Al2SeS in #187, under biaxial strain of -0.75% in the (0001) plane | HSE06 | calculated band gap: 1.89 eV
wurtzite CdSe in P63mc | PET-MAD-S 1.6 (machine-learned potential) | elastic constant C44: 13.78 GPa | Poisson's ratio (Hill average): 0.349 | longitudinal speed of sound in a polycrystal: 3.560 km/s | transverse speed of sound in a polycrystal: 1.714 km/s | elastic Debye temperature: 187.1 K [observed: C44 = 13 GPa, Poisson's ratio = 0.37, longitudinal speed of sound = 3.63 km/s, transverse speed of sound = 1.59 km/s, Debye temperature = 181 K]
LaIn3 in #221 | CHGNet 0.3.0 (machine-learned potential) | longitudinal speed of sound in a polycrystal: 2.610 km/s | transverse speed of sound in a polycrystal: 0.671 km/s | elastic Debye temperature: 75.52 K [observed: Debye temperature = 170 K (AuCu3 type, calorimetric, fit to heat capacity over 7-300 K)]
tungsten dioxide (WO2), isolated sheet | PBE | calculated band gap: 1.37 eV
sodium carbonate (Na2CO3) in #12, ε_biax = +3% in the (010) plane, all other strains zero | GLLB-SC (remark: doubtful) | hole mass (harmonic mean over directions): 3.857 m_e
Cu6TaNbTe8 in #111, under biaxial strain of +0.8% in the (110) plane | PBEsol | energy relative to the unstrained cell: 0.686 meV/atom | mean in-plane stress, positive in tension: 0.592 GPa
HZO (HfZrO4) in #115, under biaxial strain of -0.5% in the (001) plane | GW (G₀W₀@LDA) | calculated band gap: 6.12 eV
CoCuSn2 in #164, under biaxial strain of -1.6% in the (11-20) plane | PBE | volume: 18.3 Å³/atom
monoclinic gallium(III) selenide, under biaxial strain of -0.75% in the (001) plane | PBEsol | energy relative to the unstrained cell: 0.903 meV/atom | mean in-plane stress, positive in tension: -0.621 GPa
SiGeN2O in #9, -1% strain applied along the [100] axis | PBE | volume: 13.1 Å³/atom
BiTaO4 in Cmmm | PBEsol | volume: 14.1 Å³/atom [observed: BiTaO4 (Pnna): volume = 13.72 Å³/atom (diffraction)]
Cd2SSe in #160 | LDA (remark: doubtful: it includes the strain energy of another functional's geometry) | formation energy: -0.60 eV/atom
Mg4SSeTe2 in #156 | PET-OMat-S (machine-learned potential) | shear modulus (Hill average): 13.62 GPa | Young's modulus (Hill average): 36.65 GPa | elastic constant C11: 59.04 GPa | elastic constant C12: 32.17 GPa | elastic constant C13: 27.81 GPa | elastic constant C33: 61.95 GPa
CoRuAl in #216 | LAK (remark: doubtful) | density of states within about 0.2 eV of the Fermi level: 0.608 states/eV per atom | spin polarisation near the Fermi level: -58.51 %
In5GaAs5Sb in #156 | r2SCAN | bulk modulus: 55 GPa
ScSb3Se3Te3 in Cm, at 2 GPa | LDA | volume: 26.7 Å³/atom
In2Hf2O7 in #12 | PBE | calculated smallest direct gap: 2.740 eV
BN in P-6m2 | HSE06@PBE | calculated band gap: 5.68 eV [observed: optical gap = 6.04 eV (deep-UV cryogenic micro-photoluminescence of the exciton)]
PdCuIn in #156 | LDA | volume: 15.0 Å³/atom
Na3AsTe4 in #121, at 3 GPa | LDA | density of states within about 0.4 eV of the Fermi level: 0.351 states/eV per atom
SbAlPAs in #160 | LDA | density: 4.085 g/cm³ | mean distance to the nearest neighbour: 2.456 Å | lattice constant a: 3.863 Å | lattice constant c: 24.03 Å | mean distance from the Sb site to its 4 nearest neighbours: 2.856 Å
rock-salt scandium nitride, -2.4% strain applied along the [110] axis | PBE | calculated band gap: 0.00 eV [observed: unstrained ScN (rock salt, Fm-3m): band gap = 1.2 eV (ARPES)]
SnBeS2 in #99 | rev-vdW-DF2 | formation energy: -0.37 eV/atom
TiSi2O6 in #21, at 4 GPa | rigid-ion Morse (force field) | volume: 15.0 Å³/atom
Sn5S9Se, sheet, +2% biaxial strain in its plane | PBE (remark: doubtful) | ionization potential: 6.46 eV
Nb6SiC2N3 in #38, +1.6% strain applied along the [001] axis | r2SCAN | calculated band gap: 0.00 eV
Y2AlCoO6 in #187, with the lattice vectors of Y2MnCoO6 | PBEsol | magnetic moment: 0.19 μB/atom
AgMg in R-3m | PBEsol | density: 6.066 g/cm³ | mean distance to the nearest neighbour: 2.884 Å | lattice constant a: 3.014 Å | lattice constant c: 13.80 Å | mean distance from the Mg site to its 12 nearest neighbours: 2.949 Å [observed: AgMg (beta', Pm-3m): density = 6.05 g/cm³ (single crystal, 250 K)]
Mn2FeCuSb2 in #160 | SCAN (remark: doubtful: it includes the strain energy of another functional's geometry) | formation energy: -0.04 eV/atom
otavite (cadmium carbonate), under biaxial strain of +3% in the (0001) plane | HSE06@PBE | calculated band gap: 4.41 eV
BePbAs2 in R3m, -1.2% uniaxial strain along [11-20] | PBE | volume: 24.0 Å³/atom
Cs3BrI2 in #12, at 1.5 GPa | AM05 | calculated band gap: 4.10 eV